At the PBE+D3 level, D024 HfPd3 [P6_3/mmc] shows a lattice constant a of 5.603 Å and a c of 9.192 Å. In the lab, it shows a = 5.595, c = 9.192 Å (DO24).
At the revTPSS level, CsGeB3O7 [Pna21] shows a lattice constant a of 9.682 Å, a b-axis lattice constant of 10.047 Å and a c of 7.059 Å. In experiments on CsGeB3O7 (Pna21), a = 9.542, b = 9.823, c = 7.009 Å (293 K, diffraction, on the paper's own axes).
According to LDA, alamosite (lead metasilicate) has a lattice constant a of 11.038 Å, a b-axis lattice constant of 6.937 Å, a c of 12.791 Å and a β of 119.45 degrees. As measured, it has a = 11.195, b = 7.037 Å (single crystal, single-crystal X-ray diffraction, on the paper's own axes).
According to vdW-DF3-opt2, scheelite-type BaMoO4 [I41/a] has a lattice constant a of 5.593 Å and a c of 12.717 Å. As measured, it has a = 5.57, c = 12.79 Å (H0_4 type).
According to GGA-PBE, CeMoO4Cl [Pc] has a lattice constant a of 9.733 Å, a b-axis lattice constant of 5.941 Å and a c of 7.758 Å.
At the GGA-PBEsol level, HgCr2S4 [Fd-3m] shows a lattice constant a of 10.161 Å. In the lab, it shows a = 10.237 Å (spinel).
At the MS2 level, vacancy-ordered double perovskite cesium tellurium bromide shows a lattice constant a of 11.092 Å. In experiments on it, a = 10.919 Å (cubic).
At the GGA-PBE level, FePS3 [C2/m] shows a lattice constant a of 6.000 Å, a b-axis lattice constant of 10.130 Å, a c of 7.652 Å and a β of 104.75 degrees. As measured, FePS3 (C2/m) has a = 5.934, b = 10.294, c = 6.709 Å (single crystal, single-crystal XRD, on the paper's own axes).
At the SCAN level, tin selenohypodiphosphate (Sn2P2Se6) [P2_1/c] shows a lattice constant a of 6.884 Å, a b-axis lattice constant of 7.831 Å, a c of 12.068 Å and a β of 124.42 degrees. Experimentally, Sn2P2Se6 (P21/c) has a = 6.808, b = 7.682, c = 11.667 Å (single crystal, 293 K, single-crystal X-ray diffraction, on the paper's own axes).
According to GGA-PBEsol, rock-salt YN [Fm-3m] has a lattice constant a of 4.858 Å. Experimentally, it has a = 4.88 Å (X-ray diffraction).
At the RPBE level, Mo2N [I41/amd] shows a lattice constant a of 4.271 Å and a c of 8.071 Å. When it is measured, a = 4.2, c = 8.01 Å (tetragonal).
At the vdW-DF-cx level, orthorhombic yttrium orthoferrite [Pnma] shows a lattice constant a of 5.619 Å, a b-axis lattice constant of 7.530 Å and a c of 5.228 Å. As measured, YFeO3 (Pnma) has a = 5.603, b = 7.641, c = 5.296 Å (powder XRD, on the paper's own axes).
At the RPBE level, zinc aluminate spinel [Fd-3m] shows a lattice constant a of 8.243 Å. When it is measured, a = 8.085 Å (gahnite, spinel, 299 K, X-ray diffraction).
According to BLYP, Zr5Pb3 intermetallic [P6_3/mcm] has a lattice constant a of 8.789 Å and a c of 5.969 Å. As measured, Zr5Pb3 (P63/mcm) has a = 8.529, c = 5.864 Å (D8_8).
At the RPBE level, iodine monochloride (ICl) [P2_1/c] (remark: it relaxed far from the starting structure) shows a lattice constant a of 13.547 Å, a b-axis lattice constant of 6.382 Å, a c of 12.136 Å and a β of 110.56 degrees.
According to rVV10, yttrium orthovanadate (YVO4) [I4_1/amd] has a lattice constant a of 7.180 Å and a c of 6.354 Å. Experimentally, it has a = 7.107, c = 6.303 Å (295 K, powder XRD).
At the revPBE level, NaCeP2Se6 [P2_1/c] shows a lattice constant a of 12.983 Å, a b-axis lattice constant of 7.932 Å, a c of 11.985 Å and a β of 113.76 degrees.
According to r2SCAN0, alpha-Bi2O2(SeO3) [Aem2] has a lattice constant a of 11.511 Å, a b-axis lattice constant of 16.263 Å and a c of 5.463 Å. In experiments on Bi2O2(SeO3) (Aem2), a = 11.425, b = 16.244, c = 5.487 Å (293 K, diffraction, on the paper's own axes).
According to r2SCAN+rVV10, lead (Pb) [Fm-3m] has a lattice constant a of 4.958 Å. As measured, it has a = 4.95 Å (fcc, 293 K, 99.999% Pb, X-ray diffraction).
According to revTPSS, demicheleite-(Cl) (BiSCl) [Pnma] has a lattice constant a of 7.699 Å, a b-axis lattice constant of 3.970 Å and a c of 10.547 Å. In experiments on it, a = 7.7, b = 4, c = 9.87 Å (diffraction, on the paper's own axes).
According to optB88-vdW, iron oxychloride (FeOCl) [Pmmn] has a lattice constant a of 3.372 Å, a b-axis lattice constant of 3.666 Å and a c of 7.852 Å. Experimentally, it has a = 3.302, b = 3.78, c = 7.917 Å (diffraction, on the paper's own axes).
At the PBE+U level, stannite-type copper cobalt tin sulfide shows a lattice constant a of 5.449 Å and a c of 10.856 Å. As measured, it has a = 5.396 Å (tetragonal).
At the r2SCAN+D4 level, natisite-type Li2TiGeO5 shows a lattice constant a of 6.595 Å and a c of 4.403 Å. Experimentally, it has a = 6.611, c = 4.437 Å (X-ray powder diffraction).
According to SCAN, chalcopyrite LiInTe2 [I-42d] has a lattice constant a of 6.477 Å and a c of 12.656 Å. In experiments on it, a = 6.398, c = 12.46 Å (chalcopyrite).